Simulation summary

According to r2SCAN+rVV10, a substitutional Ni impurity at the Pt site (site 3 of 4) in AlPt9Sn2 (space group No. 123) (1 in 36) (remark: doubtful: it includes the strain energy of another functional's geometry) has a substitution energy E_sub of 0.29 eV.
At the HSE level, Cu substituting for Ti in TiS3 (space group P21/m) (1 in 8) (remark: doubtful: the moment doesn't fit the electron count, so bands are partly filled on this k-mesh) shows a calculated max. energy gap near EF of 0.370 eV, a calculated E_gap (HOMO-LUMO) of 0.000 eV, a total spin moment per cell of 0.750 Bohr magnetons and a largest atomic spin magnetic moment of 0.141 Bohr magnetons. In the lab, TiS3 (P21/m) shows an optical gap of 1.07 eV (at an unstated temperature, from the photocurrent's spectrum, on interconnected ribbons).
According to HISS, MgRh3In2 (space group P-3m1) has a calculated Eg of 0.00 eV.
At the HSEsol level, a (110) slab of CoGeSn (space group No. 216) (6.2 Å film) shows a calculated Eg of 0.00 eV.
According to r2SCAN+D3(BJ), a sheet of AgHS (space group Aem2) (1 layer) has a heat of formation of -0.10 eV/atom.
According to rSCAN, ordered Cu2Si0.5Ge0.5Te3 (space group No. 8) (remark: doubtful: it includes the strain energy of another functional's geometry) has a heat of formation of -0.12 eV/atom.
At the HSE level, a (001) slab of C4Nb4Ti (space group No. 87) (6.7 Å film) (remark: doubtful) shows a density of states N(E) averaged over approximately EF ± 0.2 eV of 0.274 states/eV per atom.
According to PET-OMAD-S (machine-learned potential), ordered WGe0.5Si1.5 (space group No. 11) has a heat of formation of -0.33 eV/atom.
According to GGA-PBEsol, Au3Ba2Ge4Mg (space group No. 115) has a density of states N(E) averaged over approximately EF ± 0.4 eV of 0.370 states/eV per atom.
According to DFT-LDA, ZrSn3S8 (space group P3m1) (remark: doubtful: it includes the strain energy of another functional's geometry) has a heat of formation of -0.79 eV/atom.
According to DFT-LDA, ordered Sn0.5Si2.5N4 (space group No. 6) has a calculated max. energy gap near EF of 3.072 eV and a calculated E_gap (HOMO-LUMO) of 3.072 eV.
At the HSE level, the (100) surface of Zr5NbC5 (space group C2/m) (9.8 Å film) (remark: doubtful: it includes the strain energy of another functional's geometry) shows a surface formation energy of 3.77 J m-2.
According to EV93, a (11-20) slab of ordered AlP0.25As0.25Sb0.5 (space group No. 156) (4.1 Å film) has an ionisation energy of 5.17 eV.
At the r2SCAN+SOC level, a (100) slab of BCaIr (space group No. 12) (10.5 Å film) (remark: doubtful: it includes the strain energy of another functional's geometry) shows a surface formation energy of 1.91 J m-2.
According to GGA-PBEsol, S substituting for N in Hf4BN2 (space group Cmcm) (1 in 12) (remark: doubtful: two programs disagree under PBEsol) has a substitution energy E_sub of 1.86 eV.
At the r²SCAN level, a neutral Ag vacancy defect (next to 11 Ag and 1 Ir) in Ag8Ir (space group No. 139) (27-atom cell) shows an average outward movement of the atoms coordinating the defect site of -0.027 Å and a largest host-atom relaxation distance of 0.067 Å.